| Crystal | Space group | System | Theory | Remark | Result | experiment |
|---|---|---|---|---|---|---|
| ScGaAlN3 | #107 | - | mBJ | doubtful | electron effective mass 0.41 electron masses | - |
| Ta2O5 | #12 | input structure in space group C2/m | SevenNet-l3i5 (machine-learned potential) | - | formation energy -2.74 eV per atom | Ta2O5 (phase not stated): formation enthalpy -2090 kJ/mol (298 K) |
| MnFe6Co | #123 | (001) in-plane biaxial strain of -1.5% | DFT-PBE | - | density of states within about 0.2 eV of the Fermi level 0.849 states/eV per atom; spin polarisation near the Fermi level 27.09 %; largest spin moment on one atom 2.318 μB; energy relative to the unstrained cell 4.058 meV/atom; mean in-plane stress, positive in tension -3.870 GPa | - |
| CrMoN2 | #194 | P-3m1 ordering, 25% unlike pairs | DFT-r2SCAN | doubtful | density of states within about 0.4 eV of the Fermi level 0.630 states/eV per atom | - |
| 2H graphite (C) | - | - | optB88-vdW | - | volume 8.7 Å³ per atom | volume 8.82 Å³/atom (diffraction) |
| NbMoSe2S2 | #156 | P3m1 ordering, 20% unlike pairs | r2SCAN+D3(BJ)-ATM+SOC | - | computed band gap 0.00 eV | - |
| ordered InSe0.5S0.5 | #187 | [11-20] axis strained uniaxially by -1.5% | GLLB-SC | - | computed smallest direct gap 1.335 eV | - |
| PtO2 | - | ultrathin sheet, -1.6% equibiaxial in-plane strain | DFT-PBEsol | - | ionization energy 6.97 eV | - |